Simulation summary

SevenNet-l3i5 (machine-learned potential) gives Ti2B (space group R3m) (remark: without LO-TO splitting) a highest phonon wavenumber at q = 0 (without LO–TO splitting) of 780 1/cm.

DFT (r2SCAN) predicts that Sc4C3 (space group I-43d) has a lowest ω_opt(Γ) (< 0 if imaginary) of 154.6 1/cm.

PBE0 gives ordered K0.5Na0.5AgC2N2 (space group P2/m) (P = 6 GPa) a lowest ω_opt(Γ) (< 0 if imaginary) of 31.33 1/cm.

In experiments on unstrained V2O5 (orthorhombic alpha-V2O5, Pmmn), the optical gap is 2.47 eV (powder, UV-Vis absorption). hybrid DFT (HSE06) predicts that α-vanadium pentoxide (space group Pmmn) ((100) biaxial strain, ε = -1.5%) has a calculated electronic band gap of 3.34 eV.

OFR2 gives Sr4CaCdO6 (space group C2/m) a V/N of 15.6 Å3/atom.

DFT (r2SCAN) gives AgZn2GaTe4 (space group I-42m) a reciprocal of the direction-averaged inverse hole effective mass of 0.245 m_0.

HSE06+D3(BJ) predicts that Ge3S4Se2 (space group C2/m) has a calculated electronic band gap of 0.70 eV.

DFT (r2SCAN) predicts that CaLaNb2O6 (space group R32) has a DOS within ~0.2 eV of E_F of 0.477 states/eV per atom.